First-principles data

defect stannite zinc gallium selenide in I-42m, #121 by HSE06 => calculated energy gap 2.13 eV [measured: band gap = 2.44 eV (defective stannite, single crystal, 0 K, temperature-dependent optical absorption)]
NaTmGe in Pnma, #62 by HSE06 (remark: 4f levels left out) => calculated energy gap 1.19 eV
GaZr3N5 in Pbam, #55 by r2SCAN => calculated energy gap 1.35 eV
HfV2Zn4 in P-6m2, #187 by r2SCAN => calculated energy gap 0.00 eV
beta-berlinite (aluminum phosphate) by DD-r2SCANH => calculated energy gap 10.41 eV [measured: AlPO4 (phase not stated): optical gap = 8.1 eV]
BeAl2GeN4 in Pc, #7 by G0W0 with spin-orbit coupling => calculated energy gap 5.93 eV
CuNiF8 in C2/c, #15 by HSE06 => calculated energy gap 1.67 eV
Y4CoSi2 in C2/m, #12 by r2SCAN => calculated energy gap 0.00 eV
Mn2Sc2S5 in P2_1, #4 by r2SCAN+rVV10 => calculated energy gap 1.17 eV
Tl2YCuSe3 in P63/mmc by HSE06 => calculated energy gap 1.14 eV
V2CoC2 in I4/mmm, #139 by r2SCAN => calculated energy gap 0.00 eV
Cs2PbZnO4 in I-4, #82 by HSE06 => calculated energy gap 2.39 eV
antimony trisulfide in Pnma, #62 by HSE06+D3 => calculated energy gap 1.69 eV [measured: band gap = 1.7 eV (0 K)]
SbSiTe4 in P6_3/mmc, #194 by r2SCAN+rVV10 => calculated energy gap 0.00 eV
lanthanum orthoferrite (LaFeO3) by HSE06 => calculated energy gap 3.64 eV
Ta2MoO7 in P2_1/c, #14 by r2SCAN => calculated energy gap 0.00 eV